With r2SCAN+rVV10, we obtain for Cs2AuP [#63] a net magnetic moment of 0.0 μB per atom. Calculations on NSCl [#71] with r2SCAN+rVV10 yield a formation energy of 0.4 eV per atom. With DFT (r2SCAN), we obtain for CeRuCu [#129] a calculated band gap of 0.0 eV. Calculations on RbMnZrF6 [F-43m] with r2SCAN+U yield a formation energy of -3.3 eV per atom. With DFT (PBEsol), we obtain for YCoSi3 [#107] a net magnetic moment of 0.0 μB per atom. Calculations on Hf2Zr2In [#139] with DFT (r2SCAN) yield a formation energy of -0.1 eV per atom. With DFT (r2SCAN), we obtain for Co2NiGe2 [#187] a formation energy of -0.1 eV per atom. Calculations on Ba2NiH6 [#64] with DFT (r2SCAN) yield a calculated least direct gap of 1.30 eV. With r2SCAN+rVV10, we obtain for sodium hydroxide (NaOH) [#63] a shear modulus of 29 GPa and a Young's modulus of 72 GPa. Calculations on TiTc2Al [Fm-3m] with DFT (r2SCAN) yield a formation energy of -0.4 eV per atom. With DFT (r2SCAN), we obtain for MoAl3 [Immm] a formation energy of -0.3 eV per atom. With DFT (r2SCAN), we obtain for niobium(III) oxide (Nb2O3) [#83] a net magnetic moment of 0.0 μB per atom. With DFT (LDA), we obtain for Fe2VAl [#225] a formation energy of -0.5 eV per atom. Calculations on Ba2SrIrO6 [#12] with DFT (PBE) yield a density of 6.74 g/cm³, an energy above competing phases of -80 meV/atom and a cohesive energy of 5.23 eV/atom. Calculations on CsAs3F10 [Cm] with DFT (r2SCAN) yield a net magnetic moment of 0.0 μB per atom. Calculations on Cs2CoO3 [#12] with r2SCAN+rVV10 yield a volume of 21 Å³ per atom. Calculations on Cu2MnF6 [#14] with r2SCAN+U yield a spin polarisation of a current along its best direction of 0.0 %, a largest altermagnetic splitting of 0.00 eV, a mean altermagnetic splitting of 0.000 eV and a lead of the best altermagnetic order over the best other of -0.4 meV per magnetic atom. With r2SCAN+U, we obtain for Cr2O3(AsO4) [#4] (remark: the magnetic order is undecided) a largest atomic moment of 2.30 μB, a magnetisation of 0.24 T and a lead of parallel spins over the best other order of 1 meV per magnetic atom. Calculations on Cs3MnO2(SeO3) [#2] with r2SCAN+U yield a calculated band gap of 1.9 eV. With DFT (r2SCAN), we obtain for Rb5AuSn4 [P-1] a formation energy of -0.3 eV per atom. Calculations on Ta3Ni3B2P [#189] with a learned potential, which relaxed it where DFT didn't yield a volume, as a learned potential alone relaxes it of 11.56 Å³ per atom, a formation energy, as a learned potential alone relaxes it of -0.647 eV per atom and an energy above rivals, as a learned potential alone relaxes it of 54 meV per atom. Calculations on Nb2S9 [#5] with HSEsol yield a calculated least direct gap of 2.24 eV, a density of 2.58 g/cm³ and an energy above competing phases of 161 meV/atom. With r2SCAN+rVV10, we obtain for Tl2Lu3AsSe4 [#166] a net magnetic moment of 0.0 μB per atom. Calculations on half-Heusler MgNiBi with the RPA on formation and cohesion (on PBEsol's orbitals) yield a formation energy by the RPA of -0.25 eV per atom. With r2SCAN+U, we obtain for CoVO(AsO4) [C2/c] a volume of 12 Å³ per atom. Calculations on SrCaMn2O6 [#149] with r2SCAN+U yield a net magnetic moment of 0.0 μB per atom. Calculations on Sr2Fe3O4Cl2 [#139] with DFT (r2SCAN) yield a net magnetic moment of 0.0 μB per atom. Calculations on Mn2O(SO4) [#141] (element: Mn) with PBEsol+U+V yield a mean U by linear response of 6.27 eV, a mean V to the ligands by linear response of 0.87 eV and a d share of the valence-band top by PBEsol+U+V of 29 %. With DD-RSH-CAM with spin-orbit coupling, we obtain for KTl3Cl4 [#221] a calculated excess of the least direct gap over the band gap by DD-RSH-CAM of 0.00 eV. Calculations on K2PtAs2 [#63] with r2SCAN+rVV10 yield a volume of 27 Å³ per atom. Calculations on Si2SeS3 [#4] with r2SCANh yield a calculated least direct gap of 4.17 eV, a density of 2.51 g/cm³ and an energy above competing phases of 5 meV/atom. Calculations on yttrium oxychloride (YOCl) [#166] with DFT (r2SCAN) yield a volume of 20 Å³ per atom. In experiments on YOCl (P4/nmm), the volume is 16.75 Å³/atom (diffraction).